compound	symmetry	case	observed	method	remark	result
ordered Al0.5Ga0.5Ni3	P4/mmm	-	-	MACE-MPA-0 (machine-learned potential)	-	volume per atom 11.4 Å³/atom
oxammite (C2H10N2O5)	-	ε_biax = +2.4% in the (100) plane, all other strains zero	-	SevenNet-0+D3(BJ) (machine-learned potential)	-	strain energy 2.051 meV per atom; average in-plane stress (σ_xx + σ_yy)/2 (tensile > 0) 1.600 GPa
AuAlS2	I-42d	-	-	MS2	doubtful: it includes the strain energy of another functional's geometry	formation energy per atom -0.60 eV per atom
Ge3Cl8	F-43c	pressurized to 2 GPa	-	PET-MAD-S 1.6+D3(BJ) (machine-learned potential)	-	volume per atom 26.0 Å³/atom
L10 AuCu	P4/mmm	+0.8% uniaxial strain along [110]	-	r2SCAN	-	theoretical band gap E_g 0.00 eV
WMoRuCo5	C2	-	-	r2SCAN+rVV10	-	theoretical band gap E_g 0.00 eV
α′-Ag3In	Pm-3m	-	a = 4.144 Å (diffraction)	r2SCAN	-	lattice constant a 4.187 Å; theoretical density 9.916 g/cm³; average nearest-neighbor distance 2.961 Å; min. Ag–1NN distance 2.961 Å; maximum first-shell bond length around silver 2.961 Å
Ca2ZrPdO6	Fm-3m	-	-	MACE-MPA-0 (machine-learned potential)	-	volume per atom 13.0 Å³/atom
Ta4W3Ru	Fmmm	-	-	PBEsol	-	formation energy per atom -0.20 eV per atom
VPt2Se5Te	P3m1	-	-	r2SCAN+rVV10	without LO-TO splitting	highest optical phonon frequency at Γ 244 cm^-1
LuBiC3N6	R3	+2% (0001) biaxial strain	-	r2SCANh	-	theoretical direct band gap 4.055 eV
SnSi5C6	P-4m2	-	-	PBEsol	doubtful	m_h* (harmonic average over directions) 0.569 m_e
YClAt2	R3m	-	-	TASK	-	effective mass of electrons 0.95 m_e
TlIn4I5	R-3m	-	-	vdW-DF3-opt2	doubtful	effective mass of electrons 0.29 m_e
Nb4ZrB6	Cmmm	-	-	PBEsol	-	mean density of states in a window of roughly ±0.4 eV centred on E_F 0.211 states/eV per atom
Ga2SSeTe	Pm	-	-	rev-vdW-DF2	-	volume per atom 24.8 Å³/atom
K2BaCd2S4	C2/m	-	-	v2-sregTM	doubtful	m_h* (harmonic average over directions) 1.150 m_e
PbMg2Se2Te	P3m1	-	-	LDA	-	theoretical band gap E_g 0.43 eV
K2TaBr6	Fm-3m	-1.2% uniaxial strain along [110]	-	MACE-MPA-0 (machine-learned potential)	-	volume per atom 34.2 Å³/atom
Mn2HfTeO8	Cmmm	collinear AFM, moments changing sign from one (001) plane to the next	-	PBEsol	-	largest single-site spin moment (m_max) 3.424 μB
Ba2IrZnSe6	Fm-3m	-	-	SCAN+rVV10	-	formation energy per atom -0.85 eV per atom
TiRh4Al5	P4/mmm	-1.5% (001) biaxial strain	-	MS-B86bl	-	volume per atom 13.8 Å³/atom
Pb2CdSnTe4	R3m	-	-	PET-OMat-S (machine-learned potential)	-	Hill-averaged shear modulus G_H 9.90 GPa; VRH Young's modulus 26.73 GPa; elastic stiffness constant C11 46.71 GPa; elastic stiffness constant C12 28.83 GPa; elastic stiffness constant C13 21.00 GPa; elastic stiffness constant C33 37.51 GPa
TiS	P-6m2	pressurized to 4 GPa	-	HSE06	-	theoretical band gap E_g 0.00 eV